Compound	Symmetry	System	Method	Remark	Mean atomic volume [Å^3/atom]	experiment
hexagonal TiZrGe	P-62m	at 10 GPa	DFT-PBEsol	-	17.0	-
tetragonal dimercury difluoride	I4/mmm	at 0.5 GPa	HSE06+D3	-	18.9	HgF (I4/mmm) at ambient pressure: volume = 18.25 Å³/atom (diffraction)
tetragonal Co10Cu2MoW3	P4/mmm	-	MACE-MPA-0 (machine-learned potential)	-	11.8	-
MnCoZn2	P4/mmm	-	DFT-PBEsol	-	12.2	-
orthorhombic Ir7Nb5	Pmm2	-	DFT-PBEsol	-	15.3	-
Al3B5N8	P-6m2	at 6 GPa	r²SCAN+D3(BJ)	-	9.9	-
hexagonal PtMgO3	P6322	-	DFT-HSE06	-	11.4	-
tetragonal Ru2YGeP	I4mm	-	DFT-r2SCAN	-	16.5	-
BaVBr6	R-3	-	GAM	doubtful: it relaxed to a cell whose proportions differ from the given one's by over 8%	33.5	-
tetragonal CoCaAs2	P4/nmm	at 6 GPa	BEEF-vdW	-	17.9	-
rhombohedral Zn4CdMg2O7	R3m	-	DFT-PBEsol	-	12.4	-
tetragonal NiFe3Mn4	I4/mmm	-	DFT-r2SCAN	-	11.9	-
tetragonal GaIn3As4	I4/mmm	at 1.5 GPa	DFT-PBEsol	-	21.3	-
B2 lead monoselenide	-	at 6 GPa	DFT-HSE06	-	24.0	PbSe (Fm-3m) at ambient pressure: volume = 28.71 Å³/atom (diffraction)
tetragonal K2CsAsO4	I-42m	+1% uniaxial strain along [110]	MACE-MPA-0 (machine-learned potential)	-	21.4	-
monoclinic tricalcium tungstate	P21/c	+1% biaxial strain in the (100) plane	DFT-PBEsol	-	12.9	unstrained Ca3WO6 (P21/c): volume = 12.91 Å³/atom (diffraction)